Simulation summary

| compound | space group | case | lab value | method | remark | result |
|---|---|---|---|---|---|---|
| rhombohedral gallium tin arsenide (GaSnAs2) | R-3m, rhombohedral | at 7.5 GPa | - | r2SCAN | - | DOS within ~0.2 eV of EF 0.304 states/eV per atom |
| orthorhombic ordered Cd0.5Zn0.5S | Ima2, orthorhombic | - | - | r2SCAN | - | largest S–ligand distance in the first coordination shell 2.542 Å |
| trigonal Ge2V2Te5 | P-3m1, trigonal | P-3m1-ordered, unlike-pair fraction 29% | - | HSEsol | - | largest single-site spin moment (m_max) 2.087 Bohr magnetons |
| cubic caesium lead bromide | - | uniaxial strain ∥ [111]: +0.8% | unstrained CsPbBr3 (Pnma): hole mass = 0.26 m_e (angle-resolved photoelectron spectroscopy) | r2SCAN | - | harmonic mean of the directional hole effective masses 0.179 m_0; ΔE vs. the undeformed cell 0.094 meV atom⁻¹; uniaxial stress (+ tensile, − compressive) 0.106 GPa |
| monoclinic Fe-Pt-Pd-Ni compound Fe2PtPdNi2 | P2/m, monoclinic | - | - | MACE-MPA-0 (machine-learned potential) | - | volume 13.2 Å^3/atom |
| rock-salt LiCl | Fm-3m | +1% biaxial strain in the (110) plane | - | r2SCAN | - | ΔE vs. the undeformed cell 0.705 meV atom⁻¹; average in-plane stress (tensile positive) 0.755 GPa |
| hexagonal Ba-Au-Bi compound BaAuBi | P63/mmc, hexagonal | - | - | r2SCAN | - | bulk modulus K 44 GPa |
| tetragonal ordered SrZr0.5Ti0.5O3 | P4/mmm, tetragonal | - | - | PBE0 | - | computed Eg (direct) 4.623 eV |
| ordered AlSe0.5S0.5 | - | ultrathin sheet, +3% in-plane biaxial strain | - | PBEsol | without LO-TO splitting | highest optical phonon frequency at Γ 459 cm-1 |
| Sc2CuSiN4 | P-6m2 | - | - | PBEsol | - | volume 11.4 Å^3/atom |
| NbSTe | P-6m2 | - | - | LDA | - | DOS within ~0.2 eV of EF 1.156 states/eV per atom |
| monoclinic strontium magnesium nitride (Sr3Mg3N4) | P2/m, monoclinic | - | - | PBE | - | Voigt–Reuss–Hill shear modulus 32.21 GPa; aggregate Young's modulus Y (VRH) 83.32 GPa; Poisson's ratio (Hill) 0.294; polycrystalline longitudinal sound velocity 5.622 km/s; transverse elastic wave velocity in the polycrystal 3.039 km/s; θD from elastic constants 380.7 K |
| Al2AsSb | R3m | +3% uniaxial strain along [11-20] | - | PBE | - | frequency of the lowest Γ-point optical mode (negative values denote imaginary frequencies) 58.64 cm-1 |
| trigonal ordered Al0.5Ga0.5N | P3m1, trigonal | - | - | r2SCAN | - | volume 10.9 Å^3/atom |
| trigonal Ga3NPAs | P3m1, trigonal | - | - | PET-OMAD-S (machine-learned potential) | - | formation enthalpy -0.19 eV/atom |
| CdMn2SiO6 | P-3m1 | - | - | PBE | not the ground state | largest single-site spin moment (m_max) 3.590 Bohr magnetons |